First-principles data

As measured, As2Se3 (P21/c) has a volume of 25.93 Å³/atom (diffraction). Within HSE06+D3, arsenic selenide [R-3m] is found to have a volume per atom of 22.8 Å^3/atom.
K2ScRuO6 [Amm2] was studied in MACE-MPA-0 (machine-learned potential), where its volume per atom equals 16.4 Å^3/atom.
TiW2Pt [Ama2] was studied in PBEsol, where its volume per atom equals 15.4 Å^3/atom.
Within r2SCAN+SOC, Ba2AgCu2 [R-3m] is found to have a volume per atom of 33.4 Å^3/atom.
Within HISS, ordered HgS0.4Se0.4Te0.2 [R3m] is found to have a volume per atom of 28.5 Å^3/atom.
ZrTi3Si4 [Cm] (-2% uniaxial strain along [100]) was studied in SG4, where its volume per atom equals 15.1 Å^3/atom.
Zr2TiAu [P4/mmm] was studied in HSE06, where its volume per atom equals 20.0 Å^3/atom.
Ti3Ir2Ga3 [P-62m] was studied in BEEF-vdW, where its volume per atom equals 16.1 Å^3/atom.
AgCu2Pt [Ama2] was studied in PET-MAD-S 1.6 (machine-learned potential), where its volume per atom equals 14.1 Å^3/atom.
Within r²SCAN, YSc2InN4 [Pmmm] (+2.25% biaxial strain in the (010) plane) is found to have a volume per atom of 13.0 Å^3/atom.
ordered Zn0.5Cd0.25Hg0.25S0.75Se0.25 [Pm] ((001) biaxial strain, ε = -1.2%) was studied in HSE06, where its volume per atom equals 23.2 Å^3/atom.
KI2 [R-3m] was studied in PBEsol, where its volume per atom equals 54.1 Å^3/atom.
Y4Ga2N [I4/mmm] was studied in vdW-DF2, where its volume per atom equals 24.6 Å^3/atom.
AlInGa2P3As [Cm] was studied in LDA, where its volume per atom equals 21.5 Å^3/atom.
Within PBEsol, RbKAuAs [P21/m] is found to have a volume per atom of 30.2 Å^3/atom.
AlBP2 [P-4m2] ((001) biaxial strain, ε = +1%) was studied in PBEsol, where its volume per atom equals 15.9 Å^3/atom.